Simulation summary

monoclinic ordered HfS0.25Se1.75 (Cm)
functional: MACE-MPA-0+D3(BJ) (machine-learned potential)
arithmetic mean of the Voigt and Reuss shear moduli: 26.48 GPa
VRH-averaged elastic modulus E: 63.05 GPa
isotropic Poisson ratio (VRH): 0.190

hexagonal lithium nitride (P6/mmm)
functional: PBEsol
remark: doubtful
low-frequency dielectric constant: 11.0
measured: static permittivity = 10.5 (in the basal plane, infrared reflectivity)

rutile germanium dioxide (P4_2/mnm)
functional: r2SCAN
B0: 270 GPa
measured: bulk modulus = 257.6 GPa (rutile structure, 298 K, adiabatic)

BaPbSn2O6 (Amm2), +1% biaxial strain in the (001) plane, other dimensions held
functional: r2SCAN
remark: doubtful
direction-averaged hole mass mh (harmonic mean): 1.455 mₑ

Mo2SSe3, sheet
functional: GFN1-xTB (tight binding)
average electron effective mass: 0.58 mₑ

monoclinic Pt3CoGe4 (Pm), -1.6% biaxial strain parallel to (010)
functional: PBE
length of lattice vector a: 5.518 Å
b: 3.756 Å
unit cell dimension c: 6.060 Å
mass density: 12.36 g cm⁻³
average nearest-neighbor distance: 2.447 Å
minimum distance from Pt to its nearest neighbors: 2.417 Å

monoclinic Ga2InN3 (Cm), +2% biaxial strain parallel to (100)
functional: PBE
length of lattice vector a: 5.740 Å
b: 10.22 Å
unit cell dimension c: 5.898 Å
mass density: 6.053 g cm⁻³
average nearest-neighbor distance: 2.011 Å
minimum distance from Ga to its nearest neighbors: 1.957 Å

trigonal Sn3ZrS4Se4 (P3m1)
functional: PBE+D3(BJ)
atomic volume: 23.8 Å^3/atom

monoclinic Sn2Mg2GeO8 (C2/m)
functional: PBE
direction-averaged hole mass mh (harmonic mean): 2.721 mₑ

CSi11 (P3m1)
functional: r2SCAN+SOC
heat of formation: 0.16 eV/atom

In2GaAl3N6 (P3m1)
functional: PET-OMat-S (machine-learned potential)
atomic volume: 12.5 Å^3/atom

orthorhombic Fe2YSiC (Cmcm)
functional: PBE
heat of formation: -0.54 eV/atom

rhombohedral ordered Cd0.5Hg0.5S (R3m), -1.2% biaxial strain parallel to (0001)
functional: PET-OMAD-S (machine-learned potential)
strain energy per atom: 2.210 meV per atom
⟨σ∥⟩ (tension positive): -1.157 GPa

trigonal LuYO3 (P3m1)
functional: r2SCAN
mass density: 7.868 g cm⁻³
average nearest-neighbor distance: 2.246 Å
length of lattice vector a: 3.620 Å
unit cell dimension c: 5.800 Å
average distance from the Lu site to its 4 nearest neighbors: 2.183 Å

tetragonal Li2AuAsTe4 (P-42m)
functional: PBEsol
lowest Γ-point phonon frequency excluding acoustic modes (imaginary reported as negative): 22.48 cm⁻¹

orthorhombic InB3N4 (Imm2)
functional: r2SCAN
average electron effective mass: 1.02 mₑ

C11b Cr2Al (I4/mmm)
functional: SCAN
density of states within about 0.2 eV of the Fermi energy: 0.763 states/eV per atom
⟨vF⟩: 3.079 10⁵ m/s

hexagonal gold monoselenide (P6_3/mmc)
functional: PBE+D3(BJ)
mass density: 10.98 g cm⁻³
average nearest-neighbor distance: 2.766 Å
length of lattice vector a: 4.089 Å
unit cell dimension c: 5.764 Å
shortest Au–X distance (X any atom): 2.766 Å
measured: a = 4.12, c = 5.39 Å (diffraction)

monoclinic ordered Ga0.75Al0.25P (Cm), -1% biaxial strain parallel to (010)
functional: GFN1-xTB (tight binding)
strain energy per atom: 1.987 meV per atom
⟨σ∥⟩ (tension positive): -1.453 GPa

Sr2Cu3InO7 (Pmmm)
functional: PBEsol
density of states within about 0.4 eV of the Fermi energy: 0.291 states/eV per atom

KHgCl3 (Pm-3m), on the lattice of KCdCl3
functional: WC
computed electronic band gap: 0.00 eV

hexagonal V4ZrC3 (P6_3/mmc), under an applied pressure of 5 GPa
functional: PBEsol
density of states within about 0.4 eV of the Fermi energy: 0.676 states/eV per atom

Zr4GeSb7 (Pm), -1.6% biaxial strain in the (001) plane
functional: r2SCAN
computed electronic band gap: 0.00 eV

PbZnTe2 (P-6m2), at 1.5 GPa
functional: PBE+D3(BJ)
length of lattice vector a: 4.252 Å
unit cell dimension c: 17.20 Å
mass density: 6.506 g cm⁻³
average nearest-neighbor distance: 2.769 Å
minimum distance from Te to its nearest neighbors: 2.550 Å
longest Te bond length in the first coordination shell: 2.988 Å